Computed values

HISS predicts that FeSbTe (Pnma) (remark: not the ground state; doubtful: it relaxed to a cell whose proportions differ from the given one's by over 8%) has a volume of 30 Å³ per atom.
r²SCAN gives AlSiP3 (Pnma) a volume of 18 Å³ per atom. Experimentally, it has a volume of 17.61 Å³/atom (diffraction).
r²SCAN gives SrAsP2 (P-1) a volume of 24 Å³ per atom.
PET-MAD-S 1.6 (machine-learned potential) gives PbHg4Se5 (Imm2) a volume of 32 Å³ per atom.
PET-MAD-S 1.6 (machine-learned potential) predicts that Ti8CdCu3 (C2/m) has a volume of 16 Å³ per atom.
vdW-DF3-opt2 gives Sb4SeSTe4 (Pm) a volume of 31 Å³ per atom.
PBEsol gives Sr3Cu2O5 (Immm) a volume of 14 Å³ per atom.
rVV10 predicts that NbW3S8 (Pm) has a volume of 19 Å³ per atom.
PET-MAD-S 1.6 (machine-learned potential) gives Ga2BiSb (P-4m2) a volume of 31 Å³ per atom.
MACE-MPA-0 (machine-learned potential) predicts that LaNi2SbN (Cmcm) has a volume of 16 Å³ per atom.
r²SCAN predicts that AgCu3 (P4/mmm) has a volume of 13 Å³ per atom.
r2SCAN+D3(BJ) gives zinc metagermanate ilmenite a volume of 10 Å³ per atom.